Calculated properties

Calculations on Ga5La2Zn3 (Ibam, orthorhombic) with r²SCAN yield a λ_dip (reflectance) of 700 nm and a R at the reflectance dip of 56 %.

With r²SCAN, we obtain for Cs2SrCd2O4 (C2/m) a calculated direct band gap of 1.96 eV.

Calculations on IrSnY (Pnma, orthorhombic) with r²SCAN yield a C11 of 159 GPa, a C12 of 88.1 GPa, a C13 of 97.1 GPa, a C22 of 201 GPa, a C23 of 123 GPa and a C33 of 202 GPa.

With r²SCAN, we obtain for BaRhZn3 (Imma, orthorhombic) a real relative permittivity (n² − k²) at 633 nm of 3.7 and an ε_2 at 633 nm of 13.

With r²SCAN, we obtain for Ru2Y3Zn (P4/mmm, tetragonal) (remark: metallic, and in good metals electrons carry most of the heat) a κ_e (Wiedemann–Franz, 300 K) of 43 W m⁻¹ K⁻¹, a bulk/shear modulus ratio of 2.19, a longitudinal speed of sound of 4.51 km s⁻¹, a speed of sound (transverse waves) of 2.40 km s⁻¹, a Debye-averaged speed of sound of 2.68 km s⁻¹, a T_D of 291 K and a theoretical minimum κ_L of 0.69 W m⁻¹ K⁻¹.

With r²SCAN, we obtain for Al3HfSc4 (P4/mmm, tetragonal) an average Bader volume of Sc of 12.9 Å³, an average Bader volume of Hf of 30.7 Å³ and an average Bader volume of Al of 26.6 Å³.

Calculations on Al2AuSr (Cmcm, orthorhombic) with r²SCAN yield an average Bader volume of Sr of 18.8 Å³, an average Bader volume of Au of 36.0 Å³ and an average Bader volume of Al of 17.8 Å³.

Calculations on Cm2(C2O4)3·6H2O (P-1, triclinic) with r2SCAN+rVV10 yield a calculated band gap of 3.4 eV.

Calculations on FePd4Ti (Cmmm, orthorhombic) with r²SCAN yield a colour parameter L* of 81, a color coordinate a* of 2, a CIE b* of -4 and a CIELAB chroma C* of 4.

With r²SCAN, we obtain for GaHfPd6 (P4/mmm, tetragonal) a colour parameter L* of 81, a color coordinate a* of 0.00, a CIE b* of -4 and a CIELAB chroma C* of 4.

With r²SCAN, we obtain for Ba3Lu2UO9 (P-3m1) a calculated direct band gap of 1.78 eV and a calculated E_g (with SOC) of 1.54 eV.

Calculations on C6H6N4O3Pb (P-1, triclinic) with r2SCAN+rVV10 yield a bulk/shear modulus ratio of 2.17, a longitudinal speed of sound of 3.53 km s⁻¹, a speed of sound (transverse waves) of 1.89 km s⁻¹, a Debye-averaged speed of sound of 2.11 km s⁻¹, a T_D of 289 K and a theoretical minimum κ_L of 0.86 W m⁻¹ K⁻¹.

Calculations on V2O5 (vanadium(V) oxide) (Fdd2, orthorhombic) with HSE yield a calculated direct band gap of 4.36 eV and a calculated E_g (with SOC) of 4.34 eV. In experiments on V2O5 (Pmmn), the smallest direct gap is 2.3 eV (powder, diffuse reflectance) and the band gap is 2.3 eV.

With r²SCAN, we obtain for O8P2PdSr (C2/c, monoclinic) a formation enthalpy of -2.2 eV atom⁻¹.

Calculations on C20H11ClN2O3 (P-1, triclinic) with r2SCAN+rVV10 yield an average Bader volume of C of 9.5 Å³, an average Bader volume of H of 5.6 Å³, an average Bader volume of O of 16.4 Å³, an average Bader volume of N of 18.7 Å³ and an average Bader volume of Cl of 29.3 Å³.

With r2SCAN+rVV10, we obtain for C8H7NdO9 (P-1, triclinic) a hole effective mass at 6° from the normal to the bc plane of 1.4 m_e, a hole effective mass at 6° from the b axis of 6.2 m_e and a m_h* (3° from c*) of 50 m_e.

With r2SCAN+rVV10, we obtain for CdHgO8Re2 (C2/m, monoclinic) a formation enthalpy of -1.5 eV atom⁻¹.

Calculations on Hf4PdRh (Cmmm, orthorhombic) with r²SCAN yield a mean atomic volume of 19 Å3/atom.

With r²SCAN, we obtain for Ca2Pt3Sr2 (R-3m, rhombohedral) an average Bader volume of Sr of 21.5 Å³, an average Bader volume of Ca of 13.7 Å³ and an average Bader volume of Pt of 37.0 Å³.

With HSE, we obtain for Na4YSc3Se8 (R-3m) a calculated E_g (with SOC) of 2.15 eV.

With r²SCAN, we obtain for Cs3NdMo3O12 (Pnma) an effective electron mass in the b direction of 2.4 m_e.

With r²SCAN, we obtain for Au2Eu (Imma, orthorhombic) a net magnetic moment μ of 2.3 μ_B/atom.

Calculations on Ga2Hf3Ir2NiZn (Amm2, orthorhombic) with r²SCAN yield an electric field gradient V_zz at Ni of 3.68 ×10²¹ V/m², a nickel electric field gradient (EFG) asymmetry parameter of 0.51, a Ni quadrupolar coupling magnitude of 14.4 MHz, a highest NQR transition frequency for Ni of 7.53 MHz, an electric field gradient V_zz at Zn of 2.56 ×10²¹ V/m² and a zinc electric field gradient (EFG) asymmetry parameter of 0.35.

Calculations on InRh2V (I4/mmm, tetragonal) with r²SCAN yield a PDOS(E_F) of rhodium 4d orbitals per eV per atom of Rh of 0.39, a PDOS(E_F) of vanadium 3d orbitals per eV per atom of V of 1.00, a PDOS(E_F) of indium 5s orbitals per eV per atom of In of 0.025 and a PDOS(E_F) of indium 5p orbitals per eV per atom of In of 0.24.